DFT results

Ga6O14Sr5(101) (P21/c) / r2SCAN meta-GGA (remark: with the H2O and NH3 split) / relative energy of adsorption ΔE_ad(H2O) − ΔE_ad(NH3) at a surface metal or metalloid ion -0.38 eV
HgIn2GaSnP5 (C2221) / r2SCAN+rVV10 / average volume per atom 24 A^3/atom
Ba6Sr4V6O25 (P1), (001) surface / r2SCAN meta-GGA (remark: may be polar) / surface energy σ 0.6 J/m2
C2Mo2NbO2(0001) (P-3m1) / r2SCAN meta-GGA / surface energy σ 0.0 J/m2
Hf2O5Rb2 (C2/m) / r2SCAN meta-GGA / average volume per atom 19 A^3/atom
Mg5Pd2Pt4Tl (P4/mmm) / DFT (PBEsol) / volumetric mass density 11.52 g cm⁻³ / energy above the convex hull of competing phases 32 meV atom⁻¹ / DOS at the Fermi level 0.27 per eV per atom
2H-AlP / r2SCAN meta-GGA / average volume per atom 21 A^3/atom
AcAs2Li3 (P-3m1) / HSE06 hybrid DFT / calculated band-gap energy 1.1 eV
N2O6Ra (Pnma) / r2SCAN+rVV10 / volumetric mass density 4.35 g cm⁻³ / energy above the convex hull of competing phases 30 meV atom⁻¹ / E_coh 4.33 eV atom⁻¹
Ag2MgSnTe4 (I-42m) / r2SCAN+rVV10 / formation energy from the elements -0.3 eV atom⁻¹
Lu2Mg3O6 (Cmc21) / r2SCAN meta-GGA / volumetric mass density 7.16 g cm⁻³ / energy above the convex hull of competing phases 87 meV atom⁻¹ / E_coh 6.09 eV atom⁻¹
VO(AsO4)·3H2O (P-4) / r2SCAN+rVV10 / average volume per atom 11 A^3/atom
As4S3 (P21/m), scheme: MBD, parts: molecules / HSE06 without dispersion (on r2SCAN+rVV10's structures) / dispersion-uncorrected HSE06 lattice energy 0.1 kJ mol⁻¹
OsY3 (Pnma) / r2SCAN meta-GGA / average volume per atom 27 A^3/atom
AsLaOZn (R-3m) / HSE06 hybrid DFT / calculated smallest direct band-gap energy E_g,dir 1.66 eV / calculated band gap including spin-orbit coupling 1.55 eV [experimental value: AsLaOZn (tetragonal ZrCuSiAs-type, P4/nmm): band gap = 1.5 eV (quoted from earlier work)]
Na2O7Ti3 (P21/m) / DD-r2SCANH / calculated band-gap energy 5.8 eV [experimental value: optical gap = 3.7 eV (pristine, undoped, UV-vis diffuse reflectance)]
KBaAgGeTe4 (I222) / r2SCAN+rVV10 / energy above the convex hull of competing phases 36 meV atom⁻¹
Mn7Ni17Sn8 (Fm-3m) / r2SCAN meta-GGA / volumetric mass density 8.95 g cm⁻³ / energy above the convex hull of competing phases 34 meV atom⁻¹ / E_coh 4.21 eV atom⁻¹ / DOS at the Fermi level 0.63 per eV per atom
CsGaHf2Si9Te2Ti4 (P-4m2) / r2SCAN+rVV10 / weighted surface energy of the Wulff shape 0.58 J/m2 / fractional area of the dominant set of symmetry-equivalent faces on the Wulff polyhedron 74 % / flatness of the Wulff construction 5.47 / elongation of the Wulff polyhedron 1 / Wulff crystal sphericity 0.58 / formation energy of a 5 nm nanoparticle -0.540 eV atom⁻¹
O8Si7Sr24Y (Pm) / r2SCAN+rVV10 / formation energy from the elements -1.4 eV atom⁻¹
Ag31Cu(SO4)8Te8 (R3), gap: HSE06, wavelength: 589, thickness: 500 / an independent-particle absorption spectrum (r2SCAN, shifted to HSE06's gap) / calculated optical absorption edge minus bandgap 0.69 eV / refractive index at 589 nm 2.64 / birefringence (λ = 589 nm) 0.010
B2S9W3 (P-62m) / HSE06+D3 / formation energy from the elements -0.7 eV atom⁻¹
CsLuO2 (R-3m) / r2SCAN meta-GGA / volumetric mass density 7.98 g cm⁻³ / energy above the convex hull of competing phases 9 meV atom⁻¹ / E_coh 5.53 eV atom⁻¹ [experimental value: CsLuO2 (phase not stated): density = 7.8 g/cm³]
NaAgMgSiO4 (Pc) / r2SCAN meta-GGA / calculated band-gap energy 2.2 eV